Calculated properties

DFT (r2SCAN) predicts that the molybdenum cobalt phosphide MoCoP (Pnma, No. 62) has a bulk modulus of 265 GPa. r2SCAN+rVV10 gives RbNa2P (Fm-3m) a bulk modulus of 26 GPa. DFT (r2SCAN) gives MnPt4 intermetallic (I4/m, No. 87) a bulk modulus of 227 GPa. DFT (r2SCAN) predicts that Fe8Al intermetallic (R-3, No. 148) has a bulk modulus of 164 GPa. DFT (r2SCAN) predicts that NaInO2 (R-3m) has a bulk modulus of 106 GPa. r2SCAN+rVV10 gives HfOS (P2_13, No. 198) a bulk modulus of 156 GPa. r2SCAN+U gives the lithium chromium oxide Li3CrO4 (P2_12_12_1, No. 19) a bulk modulus of 67 GPa. DFT (r2SCAN) gives LiAs (P21/c) a bulk modulus of 34 GPa. DFT (r2SCAN) gives TiFe14Al (Cmmm) a bulk modulus of 160 GPa. DFT (r2SCAN) predicts that MnRu3 intermetallic (P6_3/mmc, No. 194) has a bulk modulus of 235 GPa. DFT (r2SCAN) gives Mn15Co4Ga (P4/mmm) a bulk modulus of 101 GPa. DFT (r2SCAN) predicts that spinel CdCr2Se4 (Fd-3m) has a bulk modulus of 73 GPa. Experimentally, it has a bulk modulus of 81 GPa (powder, 300 K, synchrotron XRD in helium). DFT (r2SCAN) predicts that Mn3Al10 (P63/mmc) has a bulk modulus of 102 GPa. DFT (r2SCAN) gives CuZn3InS5 (P1) a bulk modulus of 76 GPa. DFT (r2SCAN) gives the terbium titanium nitride TbTi4N6 (Cmcm, No. 63) a bulk modulus of 239 GPa. DFT (r2SCAN) gives SrAu3Ge (P4/nmm) a bulk modulus of 80 GPa. r2SCAN+rVV10 predicts that SrCaO2 (R-3m) (no spin) has a bulk modulus of 107 GPa. r2SCAN+U predicts that the calcium aluminum chromium oxide Ca2AlCrO5 (Ima2, No. 46) has a bulk modulus of 149 GPa. DFT (r2SCAN) predicts that the nickel rhodium arsenide NiRhAs (P4/nmm, No. 129) has a bulk modulus of 208 GPa. DFT (r2SCAN) gives FeCo2Sn3 intermetallic (Pmma, No. 51) a bulk modulus of 102 GPa. r2SCAN+U gives the titanium vanadium oxide TiV2O4 (Fd-3m, No. 227) a bulk modulus of 181 GPa. r2SCAN+rVV10 gives the tin selenide Sn5Se7 (C2/m, No. 12) a bulk modulus of 36 GPa. DFT (r2SCAN) gives TiAsTe (Immm, No. 71) a bulk modulus of 87 GPa. DFT (r2SCAN) gives MgBeSe2 (Pna21) a bulk modulus of 62 GPa. DFT (r2SCAN) gives BiGaO3 (Pcca) a bulk modulus of 94 GPa. r2SCAN+rVV10 predicts that hexagonal ZnTe (P6_3mc, No. 186) has a bulk modulus of 52 GPa. When ZnTe (cubic ZnS type, F-43m) is measured, the bulk modulus is 51 GPa (mean cation polyhedral modulus, equals crystal's by symmetry). r2SCAN+U+rVV10 gives the titanium tin oxide Ti3SnO8 (P2, No. 3) a bulk modulus of 223 GPa. r2SCAN+rVV10 predicts that InAl2As3 (Cc) has a bulk modulus of 71 GPa. r2SCAN+rVV10 gives stibioclaudetite (SbAsO3) a bulk modulus of 24 GPa. r2SCAN+rVV10 predicts that Na8As2Se (C2/m) has a bulk modulus of 23 GPa. DFT (r2SCAN) predicts that the indium telluride In2Te (P-3m1, No. 164) has a bulk modulus of 27 GPa. DFT (r2SCAN) gives the cerium thorium nitride CeThN2 (R-3m, No. 166) (without spin polarization) a bulk modulus of 164 GPa.